Relaxed structures from a DFT study of interstitial Cu in PbS (Fm-3m)

They can include metastable forms and reference structures, such as a clean host or a free molecule. Learned potentials proposed many of the starting structures, and made any amorphous part.

A periodic cell (CuPb27S27, charge +1), relaxed in r2SCAN+rVV10:
55
Lattice="8.9129 0 -8.9129 0 8.9129 -8.9129 8.9129 8.9129 0" pbc="T T T"
S 8.893 8.923 -14.864
Pb 11.876 8.938 -14.864
Pb 17.798 14.86 -14.874
S 11.962 12.016 -14.78
S 14.766 14.734 -14.783
Cu 13.327 13.432 -13.41
S 14.745 12.025 -11.993
S 11.958 14.736 -11.972
S 8.974 5.946 -11.896
S 11.877 8.822 -11.901
Pb 8.907 8.92 -11.895
Pb 14.85 8.937 -11.888
S 5.942 9.019 -11.884
S 8.838 11.892 -11.894
Pb 6.084 6.102 -11.744
Pb 11.738 11.741 -11.747
S 11.873 5.959 -8.981
S 5.933 11.892 -8.988
S 8.901 2.989 -8.925
Pb 11.874 2.978 -8.918
S 5.931 5.947 -8.854
Pb 8.9 5.941 -8.926
S 2.962 8.923 -8.934
Pb 5.93 8.921 -8.919
S 8.904 8.914 -8.923
Pb 11.874 8.92 -8.925
S 14.845 8.914 -8.917
Pb 17.816 8.93 -8.924
Pb 8.908 11.883 -8.918
S 11.873 11.899 -8.855
Pb 14.848 11.882 -8.921
S 8.902 14.865 -8.925
Pb 11.865 14.859 -8.941
Pb 11.7 6.124 -6.125
Pb 6.079 11.742 -6.087
S 5.971 2.911 -5.993
Pb 8.908 2.977 -5.954
S 2.925 6.014 -5.989
S 8.844 5.958 -5.954
S 5.924 8.821 -5.95
Pb 8.9 8.919 -5.952
S 11.858 9.01 -5.969
S 8.973 11.898 -5.953
Pb 2.977 3.013 -5.937
Pb 5.907 5.925 -5.94
Pb 14.845 8.909 -5.948
Pb 5.926 3.005 -2.988
Pb 2.974 5.925 -3.007
Pb 8.902 5.951 -2.975
S 8.909 8.914 -2.982
Pb 11.876 8.909 -2.983
Pb 8.905 11.881 -2.979
S 2.92 2.911 -2.944
S 5.975 6.019 -2.939
Pb 5.939 5.952 -0.012

A periodic cell (CuPb27S27, charge +1), relaxed in r2SCAN+rVV10:
55
Lattice="8.9129 0 -8.9129 0 8.9129 -8.9129 8.9129 8.9129 0" pbc="T T T"
Pb 11.858 8.919 -14.873
Pb 14.832 11.881 -14.852
S 14.924 14.879 -14.911
S 8.967 8.928 -14.786
S 11.936 11.89 -14.826
Pb 6.197 6.27 -12.176
Pb 11.764 11.784 -11.953
Pb 14.821 8.941 -11.901
Pb 8.941 8.979 -11.89
Pb 17.801 11.893 -11.884
S 9.022 5.952 -11.82
S 11.942 8.833 -11.815
S 6.018 9.054 -11.828
S 8.908 11.902 -11.813
S 14.857 11.945 -11.761
S 12.038 14.737 -11.731
Cu 13.729 13.549 -10.586
Pb 11.869 2.984 -8.931
S 5.923 5.838 -8.921
Pb 8.875 5.936 -8.911
S 14.909 8.816 -8.852
Pb 5.9 8.908 -8.913
Pb 11.828 8.914 -8.915
Pb 8.89 11.866 -8.901
S 11.975 11.955 -8.88
S 8.879 14.851 -8.853
Pb 6.014 2.808 -8.753
S 8.985 2.979 -8.844
Pb 2.856 6.01 -8.83
S 11.872 5.987 -8.809
S 8.957 8.918 -8.842
S 3.022 8.982 -8.842
S 6.006 11.816 -8.821
Pb 5.909 5.952 -5.957
Pb 8.883 8.908 -5.952
Pb 14.818 8.942 -5.988
Pb 11.84 11.875 -5.964
Pb 8.933 14.855 -6.002
Pb 8.91 2.988 -5.941
S 8.975 5.948 -5.879
Pb 11.85 5.943 -5.946
S 5.999 8.945 -5.882
S 11.945 8.924 -5.874
S 8.959 11.897 -5.879
S 5.995 2.994 -5.828
S 3.026 5.941 -5.83
Pb 5.906 3.031 -2.953
Pb 2.975 5.928 -2.968
S 6.047 6.007 -2.964
Pb 8.903 5.96 -2.982
Pb 11.854 8.923 -2.978
S 2.991 2.905 -2.927
S 8.973 8.925 -2.9
Pb 5.886 5.906 -0.042
Pb 8.901 8.903 -0.02

A periodic cell (CuPb27S27, charge +1), relaxed in r2SCAN+rVV10:
55
Lattice="8.9129 0 -8.9129 0 8.9129 -8.9129 8.9129 8.9129 0" pbc="T T T"
Pb 14.539 12.138 -15.16
S 8.981 8.843 -14.836
S 11.807 11.889 -14.785
S 14.88 14.951 -14.834
Pb 8.886 8.908 -11.917
S 14.98 11.77 -11.908
Pb 11.844 11.865 -11.896
Pb 14.835 14.83 -11.927
Pb 9.033 3.053 -11.774
S 8.973 5.991 -11.835
S 5.971 8.842 -11.819
Pb 14.76 8.787 -11.813
S 11.887 8.895 -11.84
S 8.993 11.909 -11.813
S 11.942 14.838 -11.837
Pb 5.932 8.883 -8.954
S 6.014 11.902 -8.987
Pb 8.897 11.867 -8.955
Pb 14.807 11.86 -8.962
S 5.995 5.947 -8.882
Pb 8.88 5.936 -8.948
S 11.945 5.928 -8.861
S 3.019 8.914 -8.876
S 8.964 8.899 -8.916
Pb 11.86 8.878 -8.94
S 11.944 11.877 -8.857
S 8.966 14.839 -8.858
Pb 11.856 14.848 -8.943
S 8.965 2.956 -8.831
S 14.906 8.925 -8.844
Pb 8.852 2.937 -5.973
S 5.943 3.035 -5.951
Pb 5.906 5.945 -5.977
Pb 11.816 5.957 -5.964
Pb 9.003 8.789 -6.041
Pb 2.936 8.886 -5.956
Pb 14.835 8.936 -5.965
Pb 11.843 11.864 -5.992
Pb 8.872 14.828 -5.966
S 3.007 5.937 -5.894
S 8.944 5.862 -5.893
S 11.962 8.915 -5.896
S 6.058 9.03 -5.831
S 8.908 11.781 -5.819
Cu 7.225 10.699 -4.683
Pb 5.919 2.937 -3.032
Pb 2.942 5.936 -3.008
Pb 8.893 5.943 -2.989
Pb 11.845 8.876 -2.977
S 8.922 8.966 -2.974
S 3.066 2.952 -2.92
S 5.998 5.857 -2.941
Pb 2.906 2.943 -0.067
Pb 5.922 5.956 -0.072
Pb 8.907 8.878 -0.039

A periodic cell (CuPb27S27, charge +1), relaxed in r2SCAN+rVV10:
55
Lattice="8.9129 0 -8.9129 0 8.9129 -8.9129 8.9129 8.9129 0" pbc="T T T"
Pb 17.46 14.888 -15.216
S 8.866 8.878 -14.909
Pb 8.908 11.842 -14.863
S 11.856 11.855 -14.859
S 14.738 14.834 -14.866
Pb 11.856 8.892 -14.846
Pb 11.849 14.837 -14.832
S 8.876 5.868 -11.87
S 5.953 8.876 -11.897
Pb 8.928 8.872 -11.919
S 11.918 8.882 -11.851
Pb 5.972 11.819 -11.885
S 8.911 11.815 -11.915
Pb 11.889 11.852 -11.883
S 14.844 11.862 -11.901
Pb 8.944 14.83 -11.927
S 11.885 14.829 -11.888
Pb 14.807 14.828 -11.883
Pb 12.227 5.99 -11.547
S 8.91 14.83 -9.037
Pb 11.895 14.834 -8.962
S 8.896 2.95 -8.936
S 5.929 5.915 -8.927
Pb 8.898 5.913 -8.882
S 2.964 8.881 -8.906
Pb 5.939 8.901 -8.919
S 8.909 8.878 -8.947
S 14.851 8.866 -8.924
Pb 11.879 8.951 -8.882
Pb 2.973 11.821 -8.893
Pb 8.915 11.815 -8.946
Pb 14.854 11.849 -8.916
S 5.928 11.871 -8.932
S 11.867 11.873 -8.921
Pb 5.94 14.827 -8.924
S 11.869 5.923 -8.817
S 5.923 2.957 -5.962
S 3.004 5.931 -5.983
Pb 5.983 5.918 -5.961
S 8.903 5.915 -5.965
Pb 8.902 8.924 -5.964
S 8.877 11.878 -5.988
S 5.916 8.881 -5.949
S 11.854 8.911 -5.926
Pb 14.808 8.945 -5.948
Pb 5.916 11.819 -5.942
Pb 11.872 11.864 -5.928
Cu 1.482 5.685 -4.481
Pb 2.979 0.021 -2.975
S 2.983 2.969 -2.97
S 6.044 5.915 -2.99
Pb 5.98 8.946 -2.98
S 8.934 8.867 -3.009
Pb 8.929 11.846 -2.99
Pb 8.912 8.941 -0.051

A periodic cell (CuPb64S64, charge +1), relaxed in r2SCAN+rVV10:
129
Lattice="-11.8838 0 11.8838 0 11.8838 11.8838 -11.8838 11.8838 0" pbc="T T T"
S -5.94 5.942 2.937
S -8.913 8.916 2.941
Pb -5.932 2.968 2.969
S -2.969 2.971 2.971
Pb -8.908 5.95 2.99
Pb -2.968 5.934 2.97
Pb -11.887 8.923 2.968
Pb -5.949 8.908 2.989
Pb -14.856 11.883 2.975
S -11.884 11.886 2.971
S -5.941 2.939 5.943
Pb -8.906 2.994 5.949
Pb -2.966 2.968 5.935
Pb -11.866 5.95 5.947
Pb -5.94 5.939 5.941
S -2.938 5.943 5.942
S -11.914 8.915 5.942
Pb -8.914 8.917 5.941
Pb -2.991 8.908 5.95
S -14.861 11.88 5.945
Pb -11.89 11.889 5.933
S -8.914 11.917 5.941
S -11.878 14.863 5.946
S -8.883 5.972 5.972
S -5.97 8.886 5.971
Pb -5.949 11.868 5.95
S -8.912 2.939 8.914
Pb -11.887 2.968 8.923
Pb -5.947 2.988 8.908
Pb -14.86 5.948 8.91
S -11.918 5.942 8.915
Pb -8.914 5.939 8.916
Pb -2.986 5.949 8.911
S -5.972 5.971 8.884
S -14.783 8.92 8.921
Pb -11.867 8.908 8.906
S -8.884 8.886 8.886
Pb -5.94 8.917 8.916
S -2.938 8.915 8.914
Pb -14.821 11.917 8.911
S -11.883 11.884 8.91
Pb -8.905 11.868 8.906
S -5.941 11.92 8.915
Pb -2.964 11.888 8.923
S -17.82 11.954 8.919
Pb -11.914 14.824 8.913
S -8.916 14.785 8.919
S -14.853 14.857 8.912
S -11.954 17.821 8.921
Pb -17.66 9.073 9.08
Pb -9.069 17.664 9.075
Pb -14.856 2.974 11.883
S -11.884 2.971 11.886
Pb -8.921 2.968 11.889
S -14.86 5.945 11.879
Pb -11.885 5.934 11.887
S -8.913 5.943 11.917
Pb -5.944 5.948 11.869
Pb -14.821 8.911 11.918
S -11.882 8.911 11.883
Pb -8.905 8.908 11.864
S -5.942 8.915 11.917
Pb -2.968 8.921 11.888
Pb -23.764 11.883 11.883
S -20.794 11.88 11.878
Pb -17.828 11.917 11.918
S -14.853 11.886 11.886
Pb -11.887 11.89 11.888
S -8.909 11.884 11.883
Pb -5.932 11.888 11.891
S -2.969 11.886 11.886
Pb -8.911 14.823 11.916
S -17.828 14.857 11.886
Pb -14.85 14.852 11.889
S -11.884 14.855 11.886
S -5.943 14.861 11.88
S -14.856 17.829 11.883
Pb -11.914 17.828 11.915
S -11.878 20.796 11.879
S -17.818 8.92 11.957
S -8.919 17.82 11.956
Pb -11.92 8.912 14.819
S -8.92 8.922 14.782
Pb -20.806 11.889 14.849
Pb -8.911 11.921 14.818
Pb -17.826 14.825 14.826
S -17.818 17.82 14.786
Pb -14.824 17.828 14.825
S -11.877 5.945 14.862
S -14.856 8.911 14.857
S -17.828 11.884 14.856
Pb -14.851 11.89 14.852
S -11.884 11.886 14.855
S -5.943 11.879 14.862
Pb -23.765 14.858 14.858
S -20.794 14.863 14.861
S -14.852 14.856 14.855
Pb -11.887 14.852 14.852
S -8.909 14.859 14.855
Pb -20.79 17.833 14.863
S -11.881 17.83 14.857
Pb -17.833 20.791 14.863
S -14.86 20.796 14.861
Pb -9.089 9.088 17.649
Pb -17.666 17.665 17.671
S -11.957 8.922 17.819
S -14.855 11.884 17.83
Pb -11.921 11.92 17.828
S -8.919 11.958 17.82
S -17.82 14.785 17.823
Pb -14.823 14.823 17.828
Pb -20.788 14.864 17.834
S -11.884 14.858 17.83
Pb -23.76 17.834 17.833
S -14.784 17.82 17.82
Pb -14.861 20.791 17.834
Pb -17.833 23.76 17.836
S -20.709 17.913 17.914
S -17.911 20.712 17.914
Cu -19.331 19.342 19.295
S -17.918 17.918 20.706
S -20.709 20.713 20.712
S -11.877 11.879 20.796
Pb -17.831 14.864 20.791
S -14.859 14.862 20.796
Pb -23.76 20.79 20.79
Pb -20.787 23.76 20.79
Pb -17.829 17.832 23.762
Pb -20.789 20.791 23.762

A periodic cell (CuPb27S27, charge +1), relaxed in r2SCAN+rVV10 with forces of up to 0.10 eV/Å left:
55
Lattice="8.9129 0 -8.9129 0 8.9129 -8.9129 8.9129 8.9129 0" pbc="T T T"
S 11.875 11.84 -14.88
Pb 14.816 11.883 -14.863
S 8.958 8.9 -14.83
S 14.891 14.927 -14.85
Cu 13.277 15.351 -13.442
S 9.011 5.945 -11.861
Pb 8.902 8.941 -11.914
S 11.918 8.954 -11.862
Pb 5.931 11.855 -11.894
S 8.956 11.897 -11.869
Pb 11.879 11.883 -11.93
S 5.987 8.906 -11.842
S 14.913 11.885 -11.834
S 11.869 14.918 -11.847
Pb 6.22 5.861 -11.61
Pb 8.876 5.942 -8.954
S 11.935 5.931 -9.032
Pb 11.863 8.93 -8.965
S 8.947 2.995 -8.89
S 3.008 8.898 -8.877
S 8.954 8.907 -8.885
S 14.894 8.914 -8.891
Pb 5.922 8.951 -8.926
Pb 14.836 11.834 -8.912
S 5.97 11.9 -8.871
Pb 8.887 11.866 -8.941
S 11.911 11.887 -8.903
Pb 11.842 14.847 -8.893
S 8.947 14.861 -8.892
S 5.976 5.949 -8.819
Pb 11.522 5.755 -6.329
Pb 8.838 2.903 -5.967
Pb 2.937 8.9 -5.98
Pb 8.871 8.933 -5.972
Pb 14.835 8.935 -5.975
Pb 11.855 11.811 -5.976
Pb 8.943 14.85 -5.986
S 5.942 3.01 -5.899
S 2.978 5.906 -5.948
Pb 5.895 5.938 -5.934
S 8.815 5.932 -5.911
S 11.933 8.808 -5.904
S 5.976 8.964 -5.909
S 8.933 11.889 -5.921
S 3.015 3.004 -2.987
Pb 2.981 5.932 -3.031
Pb 8.866 5.942 -2.99
Pb 5.917 8.909 -2.998
Pb 11.853 8.939 -2.994
Pb 8.923 11.832 -2.998
S 5.962 5.947 -2.945
S 8.936 8.915 -2.943
Pb 2.958 2.896 -0.088
Pb 5.938 5.942 -0.05
Pb 8.881 8.917 -0.039

A periodic cell (CuPb27S27, charge +1), relaxed in HSE06:
55
Lattice="8.9129 0 -8.9129 0 8.9129 -8.9129 8.9129 8.9129 0" pbc="T T T"
S 8.893 8.922 -14.86
Pb 11.871 8.923 -14.868
Pb 17.81 14.869 -14.88
S 11.952 11.996 -14.789
S 14.787 14.744 -14.787
Cu 13.334 13.424 -13.404
S 14.761 12.009 -11.977
S 11.953 14.745 -11.952
S 8.964 5.947 -11.899
S 11.876 8.827 -11.901
Pb 8.908 8.922 -11.901
Pb 14.849 8.928 -11.89
S 5.942 9.012 -11.885
S 8.844 11.891 -11.894
Pb 11.74 11.743 -11.751
Pb 6.086 6.098 -11.741
S 11.871 5.954 -8.987
S 5.932 11.891 -8.981
S 8.905 2.984 -8.922
S 5.928 5.947 -8.865
Pb 8.892 5.942 -8.934
S 2.966 8.923 -8.933
Pb 5.924 8.922 -8.919
S 8.903 8.922 -8.925
Pb 11.877 8.924 -8.929
S 14.844 8.918 -8.921
Pb 17.822 8.917 -8.918
Pb 8.902 11.893 -8.923
S 11.869 11.902 -8.867
Pb 14.848 11.884 -8.919
S 8.906 14.861 -8.921
Pb 11.86 14.87 -8.928
Pb 11.702 6.123 -6.125
Pb 6.076 11.744 -6.085
S 5.973 2.908 -5.998
Pb 5.909 5.941 -5.951
S 2.924 6.013 -5.988
S 8.838 5.954 -5.955
S 5.925 8.827 -5.95
Pb 14.851 8.914 -5.953
S 11.858 9.019 -5.968
S 8.962 11.901 -5.958
Pb 2.967 3.002 -5.946
Pb 8.905 2.965 -5.947
Pb 8.897 8.925 -5.95
Pb 5.933 2.992 -2.981
Pb 2.963 5.941 -3.004
Pb 8.902 5.953 -2.965
S 8.907 8.918 -2.983
Pb 11.874 8.914 -2.975
Pb 8.907 11.884 -2.979
S 2.914 2.91 -2.943
S 5.976 6.024 -2.939
Pb 2.968 2.966 -0.008
Pb 5.948 5.954 -0.012

A periodic cell (CuPb27S27, net moment 1 μB), relaxed in HSE06:
55
Lattice="8.9129 0 -8.9129 0 8.9129 -8.9129 8.9129 8.9129 0" pbc="T T T"
S 8.895 8.938 -14.86
Pb 17.795 14.867 -14.879
S 11.947 11.994 -14.794
S 14.783 14.743 -14.804
Cu 13.345 13.424 -13.393
S 14.762 11.996 -11.976
S 11.938 14.744 -11.954
Pb 8.909 2.98 -11.881
S 8.969 5.948 -11.895
S 11.878 8.83 -11.9
Pb 8.901 8.908 -11.889
S 5.937 9.019 -11.889
S 8.84 11.884 -11.897
Pb 6.106 6.104 -11.723
Pb 11.736 11.753 -11.744
S 11.881 5.954 -8.99
S 5.93 11.885 -8.985
Pb 5.944 2.979 -8.918
S 8.902 2.986 -8.925
Pb 11.873 2.989 -8.931
S 5.931 5.948 -8.86
Pb 8.902 5.952 -8.925
Pb 14.852 5.961 -8.913
S 2.966 8.938 -8.931
Pb 5.936 8.909 -8.924
Pb 11.878 8.908 -8.926
S 14.839 8.936 -8.919
Pb 17.811 8.918 -8.928
S 8.909 8.951 -8.919
Pb 8.906 11.905 -8.921
S 11.87 11.881 -8.862
S 8.905 14.874 -8.921
Pb 11.86 14.867 -8.944
Pb 11.686 6.114 -6.139
Pb 6.083 11.754 -6.09
S 5.967 2.892 -5.995
Pb 8.896 2.99 -5.955
S 2.921 6.01 -5.992
Pb 2.959 8.909 -5.955
Pb 14.843 8.898 -5.958
S 11.858 9.022 -5.969
S 8.966 11.88 -5.956
Pb 2.974 3.007 -5.94
Pb 5.913 5.929 -5.935
S 8.835 5.953 -5.946
S 5.925 8.83 -5.949
Pb 8.9 8.907 -5.948
Pb 5.924 3.009 -2.989
Pb 2.979 5.929 -3.001
Pb 8.914 5.962 -2.975
Pb 5.94 8.912 -2.973
S 8.909 8.937 -2.988
Pb 11.87 8.898 -2.984
S 2.916 2.892 -2.948
S 5.972 6.014 -2.942

A periodic cell (CuPb27S27, charge +1), relaxed in DD-RSH-CAM:
55
Lattice="8.9129 0 -8.9129 0 8.9129 -8.9129 8.9129 8.9129 0" pbc="T T T"
S 8.894 8.924 -14.863
Pb 11.874 8.936 -14.864
Pb 17.799 14.861 -14.874
S 11.928 11.98 -14.813
S 14.799 14.768 -14.817
Cu 13.337 13.42 -13.401
S 14.782 11.989 -11.955
S 8.96 5.952 -11.885
S 11.872 8.828 -11.895
Pb 8.904 8.924 -11.89
Pb 14.855 8.926 -11.885
S 5.943 9.014 -11.882
S 8.846 11.89 -11.891
S 11.924 14.769 -11.939
Pb 6.089 6.105 -11.74
Pb 11.735 11.743 -11.744
S 11.867 5.964 -8.968
S 5.936 11.89 -8.978
S 8.899 2.988 -8.926
Pb 11.871 2.981 -8.924
Pb 8.902 5.941 -8.924
S 5.941 5.953 -8.868
Pb 14.846 5.957 -8.924
S 2.964 8.924 -8.932
Pb 5.936 8.924 -8.922
S 8.905 8.914 -8.922
Pb 11.873 8.924 -8.929
S 14.843 8.916 -8.918
Pb 17.814 8.934 -8.925
Pb 8.907 11.88 -8.921
S 11.869 11.89 -8.87
Pb 14.851 11.881 -8.919
S 8.899 14.868 -8.928
Pb 11.865 14.859 -8.941
Pb 11.693 6.12 -6.132
Pb 6.082 11.744 -6.09
S 5.963 2.907 -5.987
Pb 8.903 2.98 -5.955
S 2.933 6.016 -5.981
S 8.857 5.963 -5.96
S 5.93 8.827 -5.956
Pb 8.897 8.923 -5.953
Pb 14.844 8.912 -5.955
S 11.852 9.006 -5.975
S 8.958 11.89 -5.958
Pb 2.971 2.991 -5.943
Pb 5.926 5.933 -5.942
S 2.925 2.907 -2.953
Pb 5.926 2.997 -2.988
Pb 2.971 5.933 -2.988
Pb 8.903 5.957 -2.981
S 8.909 8.916 -2.983
Pb 11.871 8.911 -2.983
Pb 8.908 11.88 -2.974
S 5.971 6.018 -2.944

A periodic cell (CuPb27S27, net moment 1 μB), relaxed in DD-RSH-CAM:
55
Lattice="8.9129 0 -8.9129 0 8.9129 -8.9129 8.9129 8.9129 0" pbc="T T T"
S 8.892 8.925 -14.862
Pb 11.865 8.921 -14.873
Pb 17.797 14.87 -14.88
Pb 14.85 17.802 -14.865
S 11.925 11.974 -14.817
S 14.814 14.761 -14.832
Cu 13.349 13.429 -13.389
S 14.784 11.975 -11.954
S 8.962 5.959 -11.891
S 11.873 8.834 -11.898
Pb 8.908 8.924 -11.899
Pb 14.844 8.924 -11.896
S 5.947 9.009 -11.879
S 8.85 11.885 -11.887
Pb 17.811 11.889 -11.894
S 11.909 14.761 -11.924
Pb 11.873 17.802 -11.89
Pb 6.111 6.103 -11.716
Pb 11.731 11.747 -11.746
S 11.876 5.957 -8.983
S 5.94 11.884 -8.975
Pb 8.911 0.007 -8.916
S 8.9 2.993 -8.927
S 5.936 5.96 -8.866
Pb 8.898 5.958 -8.929
Pb 14.856 5.95 -8.908
S 2.965 8.927 -8.933
Pb 5.927 8.923 -8.918
S 8.9 8.946 -8.926
Pb 11.873 8.925 -8.934
S 14.848 8.928 -8.921
Pb 8.906 11.9 -8.921
S 11.86 11.888 -8.878
Pb 14.846 11.891 -8.929
S 8.905 14.877 -8.921
Pb 11.86 14.869 -8.942
Pb 11.686 6.104 -6.141
Pb 6.081 11.748 -6.094
S 5.962 2.896 -5.988
S 2.928 6.013 -5.983
S 8.841 5.956 -5.95
S 5.927 8.834 -5.956
Pb 8.893 8.927 -5.953
S 11.856 9.008 -5.971
S 8.95 11.888 -5.967
Pb 2.965 3.005 -5.948
Pb 8.911 2.969 -5.943
Pb 5.906 5.937 -5.934
S 2.924 2.896 -2.953
Pb 5.934 3.002 -2.98
Pb 2.98 5.937 -3.007
Pb 8.919 5.951 -2.969
S 8.906 8.927 -2.978
S 5.967 6.015 -2.949
Pb 2.971 2.971 -0.003
